First-principles data

MgCdZnSe3 (P3m1) by PBE+D3(BJ) (remark: doubtful: it includes the strain energy of another functional's geometry) → energy of formation -0.8 eV per atom
hexagonal MoReTe4 (P-6m2, No. 187) by DFT-PBE (remark: doubtful: it includes the strain energy of another functional's geometry) → energy of formation 0.0 eV per atom
orthorhombic Al4P2AsSb (Pmm2, No. 25) by DFT-PBE → energy of formation -0.4 eV per atom
tetragonal RhNi5Al6 (P4/mmm, No. 123) by MACE-MPA-0 (machine-learned potential) → energy of formation -0.7 eV per atom
orthorhombic YScAlN3 (Imm2, No. 44) by DFT-PBEsol (remark: doubtful: it includes the strain energy of another functional's geometry) → energy of formation -1.8 eV per atom
monoclinic ZrSn3S8 (C2/m, No. 12) by r²SCAN+rVV10 (remark: doubtful: it includes the strain energy of another functional's geometry) → energy of formation -0.9 eV per atom
MoSiC2 (P63mc) by SevenNet-l3i5 (machine-learned potential) → energy of formation 0.2 eV per atom
trigonal Mo2Pt3 (P-3m1, No. 164) by vdW-DF-C09 (remark: doubtful: it includes the strain energy of another functional's geometry) → energy of formation 0.1 eV per atom
hexagonal KHfPBr2 (P-6m2, No. 187) by PW91 → energy of formation -1.3 eV per atom
Co2AlNi (P-6m2) by LAK (remark: doubtful: it includes the strain energy of another functional's geometry) → energy of formation 0.0 eV per atom
cubic PbTiO3 (Pm-3m), started as Pmmm by PBE+rVV10L → energy of formation -2.4 eV per atom [observed: PbTiO3 (distorted CaTiO3 type, P4mm): formation enthalpy -286.5 kcal/mol (298 K)]
tetragonal Ti2ZrC3 (I4/mmm, No. 139) by PET-MAD-S 1.6 (machine-learned potential) → energy of formation -1.0 eV per atom
HgZnSe2 (P2) by MACE-MPA-0 (machine-learned potential) → energy of formation -0.3 eV per atom
tetragonal SrPd2As2 (P4/nmm, No. 129) by DFT-PBEsol → energy of formation -0.8 eV per atom
A15 V3Ga by MACE-MPA-0 (machine-learned potential) → energy of formation -0.2 eV per atom
rhombohedral Ga5AlN6 (R3, No. 146) by WC (remark: doubtful: it includes the strain energy of another functional's geometry) → energy of formation -0.7 eV per atom
orthorhombic Nd2Co3Al5 (Ibam, No. 72) by DFT-PBE → energy of formation -0.4 eV per atom
Ta4NbCr3C4 (Pm) by r²SCAN+rVV10 (remark: doubtful: it includes the strain energy of another functional's geometry) → energy of formation -0.3 eV per atom
Ti2SiGe (Pmmm) by DFT-PBE (remark: doubtful: it includes the strain energy of another functional's geometry) → energy of formation -0.5 eV per atom
orthorhombic Ni3Cu3Si2 (Pmm2, No. 25) by DFT-PBEsol → energy of formation -0.3 eV per atom
cubic Ag4In7Sn (P-43m, No. 215) by MACE-MPA-0 (machine-learned potential) → energy of formation 0.0 eV per atom
SnGePb12 (R3m) by AM05 → energy of formation 0.3 eV per atom
YbMg2 (P63/mmc) by DFT-PBEsol → energy of formation -0.1 eV per atom [observed: formation enthalpy -41 kJ/mol (by high-temperature drop calorimetry)]
monoclinic HfPt2NiSi4 (Pm, No. 6) by DFT-r2SCAN → energy of formation -0.5 eV per atom
cubic PtAu (Fd-3m, No. 227) by DFT-PBEsol → energy of formation 0.0 eV per atom
monoclinic BAl3N2P2 (Pm, No. 6) by PET-OMat-S (machine-learned potential) → energy of formation -0.7 eV per atom
Pr2Fe3B4C2 (C2/c) by DFT-PBE → energy of formation -0.1 eV per atom
rhombohedral NbSSe (R3m, No. 160) by DFT (LDA) (remark: doubtful: it includes the strain energy of another functional's geometry) → energy of formation -1.1 eV per atom
orthorhombic LiBF4 (Cmcm, No. 63) by DFT-PBEsol → energy of formation -3.0 eV per atom [observed: LiBF4 (orthorhombic): formation enthalpy -1876 kJ/mol (298.15 K)]
orthorhombic Gd3FeO6 (Cmc2_1, No. 36) by PBE+U → energy of formation -3.3 eV per atom
T2-MgAl2C2 (P-3m1) by DFT-r2SCAN (remark: doubtful: it includes the strain energy of another functional's geometry) → energy of formation -0.2 eV per atom
TaSnPt2S8 (P2/m) by r²SCAN+D3(BJ) → energy of formation -0.6 eV per atom